Computed values

Q: What does r²SCAN+rVV10 give for a (0001)-oriented MoS2 surface (P-62c)?
A: The ionization potential is 5.82 eV.
Measurements on MoS2 (2H monolayer, P63/mmc) find an ionisation energy of 6.02 eV (monolayer, UPS).

Q: What does r²SCAN+rVV10 give for a (0001)-oriented SnO2 surface (P-3m1)?
A: The ionization potential is 8.60 eV.
Experimentally, SnO2 (rutile, P42/mnm) has an ionisation energy of 8.5 eV.